Calculated properties

Formula, Symmetry, Theory, Result, measured
B2C2Pr, #140, r2SCAN, volume 11.3 Å^3/atom, B2C2Pr (P4/mbm): volume 11.07 Å³/atom (diffraction)
Hf2TcRh, Fm-3m, r2SCAN, "r2SCAN electron-phonon resistivity at 300 K in the lowest-resistivity direction 9.85 uOhm cm; r2SCAN electrical resistivity anisotropy ratio (max/min) 1; phonon-limited resistivity at 77 K from the Ziman formula (r2SCAN) 1.41 uOhm cm; r2SCAN phonon-limited TCR at 300 K 0.365 % per K; τ_Drude (300 K, r2SCAN) 35.3 fs; intraband plasma energy at the r2SCAN level 3.75 eV", -
Ba4N7, #2, r2SCAN+rVV10, E_form -0.68 eV/atom, -
Ba3Hg10In, Immm, r2SCAN+rVV10, spin polarization of the current (negative for minority spin) 0.0 %; Fermi velocity (RMS average) 4.72 10⁵ m/s; minimum plasma frequency over all directions 2.54 eV; ρ × λ 28.4 10⁻¹⁶ Ω m²; ρ0λ along the optimal transport axis 23.3 10⁻¹⁶ Ω m²; resistivity times electron mean free path along the axis where the product is largest 37.8 10⁻¹⁶ Ω m², -
As3BaCd4, #166, r2SCAN, E_form -0.49 eV/atom, -
Rb2KLuF6, P21/c, "r2SCAN, of the electrons alone, at long wavelengths", birefringence Δn 0.004; refraction index 1.425, -
AgAlGe, #46, r2SCAN, net magnetic moment μ 0.00 Bohr magnetons per atom, -
PtZnGe, P42/mmc, PBEsol, mass density 10.77 g cm⁻³; density of states at the Fermi level 0.37 per eV per atom, -
BaBeSi, #187, r2SCAN, volume 24.2 Å^3/atom, -
H2PdY2, #139, r2SCAN, net magnetic moment μ 0.00 Bohr magnetons per atom, -
Li2NbO6Sb, #5, HSE06, calculated bandgap energy 4.42 eV, -
BiGaMg2Te2, #194, HSE06, calculated bandgap energy 0.00 eV, -